DFT results

With r²SCAN, we obtain for Zn₂SiSe₄ in I4̄ a density of 4.83 g/cm³, a formation energy ΔEcp relative to the most competing phases of 25 meV atom⁻¹ and a cohesion energy of 3.22 eV per atom.

With r²SCAN, we obtain for the (10-11) surface of MgZr3Ni8 in R3m (no spin) a surface energy of 2.14 J m⁻².

Calculations on La₂AlRuO₆ in R3̄ with r²SCAN yield a total magnetic moment per atom of 0.00 μ_B/atom.

With r²SCAN, we obtain for Nd₅AsSe₅ in C2/m a formation energy of -2.13 eV per atom.

With r²SCAN, we obtain for MgCd2Te3 in Cc an average volume per atom of 34.7 A^3/atom.

Experiment gives HfO2 (P21/c) a highest zone-centre phonon of 773 cm⁻¹ (Raman scattering). With r²SCAN, we obtain for HfO₂ in Pca2₁ (remark: without LO-TO splitting) a maximum zone-center phonon frequency (no LO-TO splitting) of 741 1/cm.

With r²SCAN, we obtain for Sr₈Al₇ in P2₁3 (remark: the magnetic order is undecided) a total magnetic moment per atom of 0.19 μ_B/atom.

Calculations on CaCo₂O₄ in Pmmn with r2SCAN+U yield a formation energy of -1.88 eV per atom.

With r²SCAN, we obtain for the (112̄1) surface of Cu₂AgSn in P6₃/mmc a work function φ of 4.49 eV.

With r²SCAN, we obtain for LiAg₅Cd₄ in P1̄ an average volume per atom of 18.2 A^3/atom.

Calculations on arsenic on the sulfur site in 2H-WS₂ in P6₃/mmc with the study of a defect (r2SCAN+rVV10, against HSE06's band edges) yield an energy of formation of the defect with the Fermi energy at the gap centre, in the growth limit that favours it of 0.21 eV.

Calculations on the (110) surface of Li2ZnGeTe4 in I-4 with r²SCAN yield a r2SCAN molecular adsorption energy of H₂ of -0.14 eV.

With r²SCAN, we obtain for Al₂MoO₆ in P4₂/mnm a particle elongation (Gibbs–Wulff construction) of 1.71, an ECS flatness of 1, a Wulff area ratio A_{hkl}/A_total for the dominant form of 44 %, an average surface energy γ_avg of the Wulff particle of 1.006 J m⁻², an energy of formation for a particle 5 nanometres in size of -2.634 eV per atom and a degree of sphericity of the equilibrium crystal habit of 0.89.

Calculations on Bi4TeS5 in C2/m with r2SCAN+rVV10 yield a calculated bandgap of 0.82 eV.

Calculations on Co8Ni23Pd in P4/mmm with r²SCAN (remark: the magnetic order is undecided) yield a highest magnetic moment on any atom of 2.04 μ_B, a saturation magnetization of 1.11 T, an absolute spin polarisation at the Fermi level of 69 % and an energy gain of the FM state over the most stable alternative spin configuration of 39 meV per magnetic atom.

With r2SCAN+rVV10, we obtain for Hf₂TiSe₄ in C2/m a formation energy of -1.41 eV per atom.